Within GGA-PBEsol, Zr₃O₃N₂ (P1̄, triclinic) is found to have a mean atomic volume of 14.1 Å³/atom. Within r²SCAN+rVV10, GdCuHg₂Cd₁₂S₁₆ (I4̄2m, tetragonal) is found to have a mean atomic volume of 24.9 Å³/atom. Pd8Ge (I4/mmm) was studied in r²SCAN, where its mean atomic volume equals 14.8 Å³/atom. Within r²SCAN, MgCo4ZnB4 (P2/c) is found to have a mean atomic volume of 9.6 Å³/atom. ScGaO₃ (Pnma, orthorhombic) was studied in r²SCAN, where its mean atomic volume equals 10.0 Å³/atom. Ba₃Bi₄O₁₂ (Im3̄m, cubic) was studied in r²SCAN, where its mean atomic volume equals 16.5 Å³/atom. Within r²SCAN, Os₃B₄ (P6₃/mmc, hexagonal) is found to have a mean atomic volume of 9.8 Å³/atom. Cs₆W₂O₉ (I4/m, tetragonal) was studied in r²SCAN, where its mean atomic volume equals 24.9 Å³/atom. Within HSE, BaSi₃O₇ (P2₁/c, monoclinic) is found to have a mean atomic volume of 15.2 Å³/atom. La₂SiO (R3̄m, rhombohedral) was studied in r²SCAN, where its mean atomic volume equals 23.1 Å³/atom. Sr₃Ge₂Si₂Te (I4̄2m, tetragonal) was studied in r²SCAN+rVV10, where its mean atomic volume equals 28.6 Å³/atom. Within r²SCAN, RbZn₁₃ (Fm3̄c, cubic) is found to have a mean atomic volume of 16.2 Å³/atom. Ag₁₆Cd₇GaMoSi₇Te₈Se₂₄ (Cm, monoclinic) was studied in r²SCAN+rVV10, where its mean atomic volume equals 26.3 Å³/atom. Within r²SCAN, Ag₃CdAl₂ (P3m1, trigonal) is found to have a mean atomic volume of 17.3 Å³/atom. Within r²SCAN, Tl₃ReO₅ (P2₁, monoclinic) is found to have a mean atomic volume of 22.1 Å³/atom. Within r²SCAN, CsCl-type ScCo is found to have a mean atomic volume of 15.4 Å³/atom. Measurements on it find a volume of 15.55 Å³/atom (diffraction). Within r²SCAN, Li₃Ba₃CaLuHfO₉ (C222₁, orthorhombic) is found to have a mean atomic volume of 14.0 Å³/atom. La₄PaNb₁₀Al₂₀ (I4/m, tetragonal) was studied in r²SCAN, where its mean atomic volume equals 19.2 Å³/atom. Within r²SCAN+rVV10, CuHg₂InSe₄ (Cm, monoclinic) is found to have a mean atomic volume of 26.4 Å³/atom. AlB₃C₃ (R3̄c, rhombohedral) was studied in r²SCAN, where its mean atomic volume equals 8.8 Å³/atom. GdCu₈Mg₃SbSi₄Te₃Se₁₂ (Pm, monoclinic) was studied in r²SCAN, where its mean atomic volume equals 23.4 Å³/atom. NiCu2Au5 (P4/mmm) was studied in r²SCAN, where its mean atomic volume equals 15.2 Å³/atom. Within r²SCAN, NaB₅C (P4mm, tetragonal) is found to have a mean atomic volume of 9.6 Å³/atom. MgAl₂O₄ (magnesium aluminium oxide) (Imma, orthorhombic) was studied in r²SCAN+U, where its mean atomic volume equals 9.3 Å³/atom. As measured, MgAl2O4 (Fd-3m) has a volume of 9.42 Å³/atom (diffraction). MgZr₂N (R3̄m, rhombohedral) was studied in r²SCAN, where its mean atomic volume equals 18.0 Å³/atom. Within r²SCAN, Ni₃Hg₂Sn (Fmm2, orthorhombic) is found to have a mean atomic volume of 17.0 Å³/atom. NdAl₃C₃ (P6₃/mmc, hexagonal) was studied in r²SCAN, where its mean atomic volume equals 13.2 Å³/atom. LiBaN (P4₂/mmc, tetragonal) was studied in r²SCAN, where its mean atomic volume equals 20.6 Å³/atom. Within r²SCAN+rVV10, KAlTa₄Te₄ (C222, orthorhombic) is found to have a mean atomic volume of 36.3 Å³/atom. Within r²SCAN+rVV10, ZrGeTe (P4/nmm, tetragonal) (spin-restricted) is found to have a mean atomic volume of 22.8 Å³/atom. When ZrGeTe (P4/nmm) is measured, the volume is 21.42 Å³/atom (diffraction). TlZr4Te5 (P-6m2) was studied in r²SCAN+rVV10, where its mean atomic volume equals 26.0 Å³/atom. Within r²SCAN, Al₃GeTe₂ (P3m1, trigonal) is found to have a mean atomic volume of 29.3 Å³/atom.